First-principles data

When wurtzite-stannite copper zinc silicon sulfide (+2.25% uniaxial strain along [001]) is calculated with r2SCAN, the volume is 18.1 Å³ per atom. As measured, unstrained Cu2ZnSiS4 (Pmn21) has a volume of 18.26 Å³/atom (296 K, diffraction). When orthorhombic BaSi2 (Pnma) (-0.8% biaxial strain in the (010) plane) is calculated with MACE-MPA-0 (machine-learned potential), the volume is 28.8 Å³ per atom. In the lab, unstrained BaSi2 (Pnma) shows a volume of 29.03 Å³/atom (diffraction). When Ga₃La₂Ge (Pmm2) is calculated with r2SCAN, the volume is 23.5 Å³ per atom. We ran MACE-MPA-0 (machine-learned potential) on ordered Sr₂Cd₀.₅Hg₀.₅PAs (Pm) and found that its volume is 30.7 Å³ per atom. We ran PET-OMat-S (machine-learned potential) on ordered In₀.₅Ga₀.₅Pd (Cmcm) and found that its volume is 16.7 Å³ per atom. When Zr₂TiHfN (Pmmm) is calculated with PET-MAD-S 1.6 (machine-learned potential), the volume is 17.4 Å³ per atom. We ran PBEsol on cobalt digermanide (CoGe₂) (Cmce) and found that its volume is 14.0 Å³ per atom. We ran LDA on NaBO2 (I-42d) and found that its volume is 8.2 Å³ per atom. When NaBO2 (R-3c) is measured, the volume is 11.08 Å³/atom (diffraction). We ran PBEsol on TiSnSe4 (P2221) and found that its volume is 28.2 Å³ per atom. We ran r2SCAN on ZrSnCl₆ (R3̄) and found that its volume is 28.0 Å³ per atom. We ran PBEsol on InScO₃ (P6₃/mmc) and found that its volume is 12.8 Å³ per atom. When TlTa₃ (P4/mmm) is calculated with PET-OMat-S (machine-learned potential), the volume is 19.3 Å³ per atom. When Ge₄PbC₃ (P3m1) is calculated with OFR2, the volume is 16.2 Å³ per atom. When ordered Mg₀.₇₅Zn₀.₂₅O (Cmmm) (-1% biaxial strain in the (001) plane) is calculated with rigid-ion Morse (force field), the volume is 9.3 Å³ per atom. We ran HSE06 on MoNiAl (P-6m2) (remark: doubtful) and found that its volume is 13.6 Å³ per atom. We ran PBEsol on aluminum vanadate (AlVO₄) (F4̄3m) (at 1.5 GPa) and found that its volume is 20.8 Å³ per atom. When Al₂In₂NP₃ (Amm2) is calculated with HSE06, the volume is 19.9 Å³ per atom. We ran r2SCAN+D3(BJ) on In₃CuLa₄ (Pmm2) and found that its volume is 30.5 Å³ per atom. When CuHg2InSe4 (I-4) (+1% biaxial strain in the (001) plane) is calculated with HSE06, the volume is 27.2 Å³ per atom. We ran PET-OMAD-S (machine-learned potential) on AlGa2N3 (Imm2) and found that its volume is 11.1 Å³ per atom. When dihafnium sulfide (Hf₂S) (P6₃/mmc) (-1.2% biaxial strain in the (10-10) plane) is calculated with PBEsol, the volume is 18.6 Å³ per atom. When AuNaTe (F4̄3m) is calculated with mBEEF, the volume is 24.0 Å³ per atom. In the lab, AuNaTe (P63/mmc) shows a volume of 25.54 Å³/atom (diffraction). We ran SevenNet-0 (machine-learned potential) on Zr2Zn3Ge (Pmm2) and found that its volume is 17.5 Å³ per atom. We ran HSE06 on FeLa₂MgO₆ (R3̄) and found that its volume is 11.4 Å³ per atom. We ran r2SCAN+D3(BJ) on AgAsCO (P2₁/m) and found that its volume is 20.4 Å³ per atom. We ran HSE06 on Bi₂Ga₂Cs₂O (C2/m) and found that its volume is 32.7 Å³ per atom. When ordered Ba₂Si₀.₅Ge₀.₅S₂Se₂ (Pm) (+1.5% uniaxial strain along [010]) is calculated with r2SCAN+D3(BJ)-ATM, the volume is 29.0 Å³ per atom. We ran SOGGA on KTlSn2Br6 (R3) and found that its volume is 35.8 Å³ per atom. We ran LDA on SnSi₂ (P2/m) and found that its volume is 23.6 Å³ per atom. We ran PET-OMat-S (machine-learned potential) on ZnAg₂SiS₄ (Pmn2₁) (+2% biaxial strain in the (001) plane) and found that its volume is 21.9 Å³ per atom. When Al₂Ga₃InAs₆ (P3m1) is calculated with OFR2, the volume is 23.4 Å³ per atom. We ran r2SCAN on Au₂Pd₃La (P6/mmm) and found that its volume is 19.5 Å³ per atom.